{"compound": "Be3ZnSe4", "space_group": "Pmn21", "method": "G0W0@r2SCAN (with r2SCAN's spin-orbit coupling added)", "theoretical minimum direct band gap (G0W0+SOC) [eV]": 4.54, "theoretical offset of the smallest direct gap above the band gap in G0W0 with SOC [eV]": 0.12}
{"compound": "Mo2TaB2", "space_group": "P4/mbm", "method": "LDA", "magnetic moment [μ_B/atom]": 0.00}
{"compound": "GeS2 (germanium disulphide)", "space_group": "Pm", "method": "HSE", "theoretical band gap Eg [eV]": 0.73, "observed": "GeS2 (phase not stated): band gap 3.4 eV"}
{"compound": "Gd2Ba2O5", "space_group": "P4mm", "method": "HSE", "theoretical minimum vertical gap between the valence and conduction bands [eV]": 3.86}
{"compound": "Mg4PoSe3", "space_group": "R-3m", "method": "r²SCAN", "bulk modulus K [GPa]": 59}
{"compound": "MoO3 (molybdic anhydride)", "space_group": "Ama2", "method": "HSE", "theoretical band gap Eg [eV]": 3.55, "observed": "MoO3 (α, Pnma): band gap 3.1 eV"}
{"compound": "vacancy-ordered double perovskite rubidium hexaiodoplatinate(IV)", "method": "HSE", "theoretical band gap Eg [eV]": 1.18, "observed": "band gap 1.33 eV (powder)"}
{"compound": "AlSr3LiSb2Se2", "space_group": "P2/m", "method": "r2SCANh", "cell volume per atom [Å³ per atom]": 29.2}